Simulation summary

[DFT (PBE)] InAl2NP2 [P3m1], (11-20) surface, 7.5 Å film: calculated minimum direct band gap = 1.157 eV
[DFT (r2SCAN)] Si2CGe [Cm]: average DOS within approximately ±0.4 eV of the Fermi level = 0.091 states/eV per atom
[DFT (PBEsol)] half-Heusler ScNiSb: formation energy = -0.95 eV atom⁻¹
[SCAN] hexagonal Laves phase YOs2, substitutional Hf on the Y site (HfY), 25% Hf doping: average DOS within approximately ±0.4 eV of the Fermi level = 0.829 states/eV per atom
[DFT (PBE)] germanium(II) sulfide, neutral S on the Ge site (SGe) in a sheet, 32-atom supercell (remark: doubtful): CBM depth below vacuum = 3.53 eV
[DFT (PBEsol)] ZrSi2N4 [P2_1/m]: calculated bandgap energy = 1.87 eV
[DFT (PBEsol)] calcite-type gallium orthoborate, neutral Ga on the B site (GaB), relative to the pure elements, supercell of 40 atoms (remark: doubtful: it includes the strain energy of another functional's geometry): E_form = 3.09 eV
[DFT (LDA)] BaZnAsF [P4/nmm]: mean atomic volume = 20.0 Å³/atom
[DFT (PBE)] hexagonal lanthanum(III) oxide, substitutional As on the O site (AsO) (6-fold site), 1 out of 18: cell spin magnetic moment = 1 μB, maximum local spin moment = 0.485 μB
[DFT (r2SCAN)] trirutile magnesium antimonate, (100) surface plane, 4.7 Å thick: average nearest-neighbor distance = 1.930 Å, vertical distance between the film's topmost and bottommost nuclei = 4.466 Å, shortest nearest-neighbor distance = 1.866 Å
[DFT (r2SCAN)] filled skutterudite LaFe4P12, substitutional Ni on the Fe site (NiFe), 25% Ni doping (remark: doubtful): average DOS within approximately ±0.4 eV of the Fermi level = 0.218 states/eV per atom
[DFT (PBE)] Cd3Mg3S4Se2 [P3m1]: ρ = 3.734 g/cc, average nearest-neighbor distance = 2.531 Å, unit-cell parameter a = 4.191 Å, c = 20.36 Å, mean Mg–neighbor distance (4 nearest neighbors) = 2.544 Å
[HSE06@PBE] perovskite potassium trifluoromagnesate [Pm-3m]: calculated largest eigenvalue gap in the neighborhood of the Fermi level = 9.501 eV, calculated HOMO-LUMO gap = 9.501 eV
[BLYP] ScAlN2 [P3m1], neutral Sc vacancy, 36-atom cell: calculated largest eigenvalue gap in the neighborhood of the Fermi level = 2.329 eV, calculated HOMO-LUMO gap = 0.388 eV
[SevenNet-l3i5 (machine-learned potential)] indium aluminum oxide InAlO3 [R3m], neutral In self-interstitial (In(i)), relative to the pure elements, supercell of 35 atoms: E_form = 5.08 eV
[DFT (PBEsol)] Zn2GeSiN4 [Pc]: G_H = 108.0 GPa, isotropic Young's modulus in the Voigt–Reuss–Hill (VRH) scheme = 273.4 GPa
[MACE-MPA-0 (machine-learned potential)] ordered Zr0.5Ti0.5C [P4/mmm], (110) surface plane, 4.5 Å thick: E_surf = 1.99 J/m²
[MACE-MPA-0 (machine-learned potential)] sodium silver oxide NaAgO [F-43m]: mean atomic volume = 15.7 Å³/atom [experiment: NaAgO (I-4m2): volume 17.37 Å³/atom (diffraction)]
[DFT (PBEsol)] iron monoboride [Pnma], (001) surface plane, 7.9 Å thick: work function = 4.85 eV [experiment: FeB (Pnma): work function 3.6 eV]
[DFT (PBE)] SnGeSb2Te5 [Cm], (010) surface, 12.4 Å film: CBM depth below vacuum = 4.01 eV
[DFT (PBEsol)] MgV2O6 [C2/m], (010) surface, 6.9 Å film: E_surf = 0.50 J/m²
[PET-OMat-S+D3(BJ) (machine-learned potential)] aluminium antimonide [Cmc2_1], neutral Al vacancy defect (VAl), -1% biaxial (10-10) strain, 32-atom supercell, Sb-rich conditions: E_form = 2.34 eV
[DFT (PBE)] indium gallium aluminum antimonide InGa3AlSb5 [Cm], neutral Sb vacancy defect (VSb) (next to 1 Al and 3 Ga), relative to the pure elements, supercell of 30 atoms (remark: doubtful): E_form = 2.66 eV
[DFT (PBE)] SnGeSeTe [Pm], 2D form, 2 ML (remark: doubtful): CBM depth below vacuum = 3.46 eV
[DFT (PBE)] CoNiSi [Pnma] (remark: doubtful: it includes the strain energy of another functional's geometry): formation energy = -0.43 eV atom⁻¹
[DFT (PBE)] ε-titanium(II) oxide: mean atomic volume = 10.5 Å³/atom [experiment: TiO (Fm-3m): volume 9.11 Å³/atom (diffraction)]
[PBE+D3(BJ)] bismuth selenide Bi3Se4 [R-3m], substitutional Pb on the Bi site (PbBi) (site 1 of 2), 1 out of 12: unit-cell parameter a = 4.284 Å, c = 37.59 Å, average bond length at the dopant site (6 nearest neighbors) = 3.040 Å, atomic volume change ΔΩ/Ω_0 = 0.237 %
[HSE06@PBE] K2NiF4-type dibarium stannate, (001) surface plane, 19.8 Å thick: calculated bandgap energy = 4.11 eV
[DFT (LDA)] Fe2CoNi intermetallic [P4/mmm], (110) surface plane, 8.2 Å thick: average DOS within approximately ±0.2 eV of the Fermi level = 0.883 states/eV per atom, spin polarisation near the Fermi level = -64.69 %, maximum local spin moment = 2.902 μB
[DFT (PBE)] L12 Fe3Pd: mean atomic volume = 13.0 Å³/atom [experiment: volume 13.91 Å³/atom (diffraction)]
[DFT (PBEsol)] aluminium nitride, (10-10) surface plane, 5.4 Å thick: CBM depth below vacuum = 3.18 eV [experiment: AlN (P63mc): electron affinity 1.9 eV]
[DFT (PBEsol)] InSn intermetallic [C2/m], (010) surface plane, 6.6 Å thick: average nearest-neighbor distance = 3.091 Å, vertical distance between the film's topmost and bottommost nuclei = 4.531 Å, shortest nearest-neighbor distance = 3.042 Å